{"compound": "GdC2", "space_group": "C2/c", "method": "r2SCAN+SOC", "density of states within about 0.2 eV of the Fermi energy [states/eV per atom]": 0.265, "max. atomic spin moment ms [μ_B]": 6.724, "highest atom-resolved orbital moment mL in absolute value [μ_B]": 0.002}
{"compound": "Ni₂SiV", "space_group": "No. 26", "method": "DFT (r2SCAN)", "density [g cm⁻³]": 6.991, "average nearest-neighbour interatomic distance [Å]": 2.303, "a [Å]": 3.820, "cell length b [Å]": 5.436, "c-axis length [Å]": 4.493, "mean V-site bond distance (CN = 6) [Å]": 2.526}
{"compound": "Nb4CrCuB4", "space_group": "P4/m", "method": "rev-vdW-DF2", "formation energy from the elements [eV per atom]": -0.6}
{"compound": "4H-SZn", "method": "vdW-DF2", "calculated minimum direct energy gap [eV]": 1.569, "expt.": "band gap = 3.85 eV (4H)"}
{"compound": "urea (CH4N2O)", "space_group": "P-421m", "system": "at 6 GPa", "method": "r2SCAN+D3(BJ)", "calculated minimum direct energy gap [eV]": 5.857, "expt.": "CH4N2O (P-421m) at ambient pressure: optical gap = 6.18 eV (optical data)"}
{"compound": "NpTe", "space_group": "Pm-3m", "method": "DFT-PBEsol", "Debye temperature from elastic constants [K]": 217.0}
{"compound": "Re2Ir3Zn", "space_group": "P4/mmm", "method": "DFT-PBEsol", "reflectance at 589 nm [%]": 62.97, "real part of the complex refractive index at 589 nm": 4.170, "589 nm extinction coefficient": 4.279, "real part of the complex refractive index at 193 nm": 1.414, "193 nm extinction coefficient": 2.580}
{"compound": "TlSe-type InS₂Tl", "space_group": "No. 140", "method": "DFT (r2SCAN)", "density [g cm⁻³]": 6.091, "average nearest-neighbour interatomic distance [Å]": 2.711, "a [Å]": 7.899, "c-axis length [Å]": 6.699, "mean S-site bond distance (CN = 2) [Å]": 2.499}
{"compound": "BiNbO₄", "space_group": "No. 13", "method": "hybrid DFT (HSE06)", "average volume per atom [Å3/atom]": 13, "expt.": "BiNbO4 (P-1): volume = 13.55 Å³/atom (diffraction)"}
{"compound": "CoScZn", "space_group": "No. 74", "system": "(100) plane strained biaxially by -1%", "method": "DFT-PBEsol", "density of states within about 0.2 eV of the Fermi energy [states/eV per atom]": 0.730, "energy relative to the unstrained structure [meV/atom]": 2.038, "average of the two in-plane principal stresses (tension taken as positive) [GPa]": -2.228}
{"compound": "C₂H₄N₄", "space_group": "No. 14", "method": "DFT (LDA)", "electron effective mass m* [m_e]": 1.07}
{"compound": "Fe₄TiZn", "space_group": "No. 216", "system": "(110) plane strained biaxially by -0.8%", "method": "DFT (r2SCAN)", "remark": "doubtful", "density of states within about 0.2 eV of the Fermi energy [states/eV per atom]": 0.573, "spin polarisation of the electronic states near the Fermi level [%]": -22.07, "max. atomic spin moment ms [μ_B]": 2.047}
{"compound": "AsS₃Tl₃", "space_group": "No. 160", "system": "(0001) plane strained biaxially by +0.8%", "method": "vdW-DF-cx", "calculated minimum direct energy gap [eV]": 0.680}
{"compound": "C₄Ge₄Si₆SnZr", "space_group": "No. 38", "method": "DFT-PBEsol", "average volume per atom [Å3/atom]": 16}
{"compound": "ordered CuGa₀.₅Al₀.₅OSe", "space_group": "No. 5", "method": "DFT (r2SCAN)", "formation energy from the elements [eV per atom]": -1.1}
{"compound": "Cr3Si-type Nb₃Sb", "system": "under uniaxial strain of +1% in the [001] direction", "method": "DFT-PBEsol", "density of states within about 0.2 eV of the Fermi energy [states/eV per atom]": 0.576, "energy relative to the unstrained structure [meV/atom]": 1.454, "σ (uniaxial, tension positive) [GPa]": 2.821}
{"compound": "ordered Mg₂PdGa₀.₅Al₀.₅", "space_group": "No. 174", "method": "DFT-PBEsol", "remark": "doubtful: the k-mesh, or the interpolation on it, may be too coarse", "density of states within about 0.4 eV of the Fermi energy [states/eV per atom]": 0.290}
{"compound": "CS₂", "space_group": "No. 136", "system": "at a pressure of 2 GPa", "method": "r2SCAN+rVV10", "calculated Eg [eV]": 2.5}
{"compound": "InBiS2", "space_group": "R-3m", "method": "HSEsol", "density of states within about 0.2 eV of the Fermi energy [states/eV per atom]": 0.119}
{"compound": "AuGe₄Rb₃", "space_group": "No. 59", "method": "DFT (r2SCAN)", "density [g cm⁻³]": 4.651, "average nearest-neighbour interatomic distance [Å]": 2.898, "a [Å]": 6.940, "cell length b [Å]": 12.48, "c-axis length [Å]": 6.132, "mean Rb-site bond distance (CN = 12) [Å]": 3.796, "expt.": "a = 6.894, b = 12.421, c = 6.107 Å (diffraction, on the paper's own axes)"}
{"compound": "ordered Mg₀.₅Zn₀.₅O", "space_group": "No. 122", "method": "DFT-PBEsol", "static k value": 7}
{"compound": "AgFe₂GaTe₄", "space_group": "No. 39", "method": "DFT-PBEsol", "remark": "not the ground state", "density of states within about 0.4 eV of the Fermi energy [states/eV per atom]": 0.965, "spin polarisation of the electronic states near the Fermi level [%]": -52.66, "max. atomic spin moment ms [μ_B]": 2.864, "energy relative to the I4̄2m ordering [meV/atom]": 5.807}
{"compound": "CoFe₂Ni", "space_group": "No. 187", "method": "DFT (r2SCAN)", "calculated Eg [eV]": 0.0}
{"compound": "Ne", "space_group": "No. 225", "system": "at a pressure of 4 GPa", "method": "r2SCAN+rVV10", "remark": "doubtful", "direction-averaged hole mass mh (harmonic mean) [m_e]": 3.272}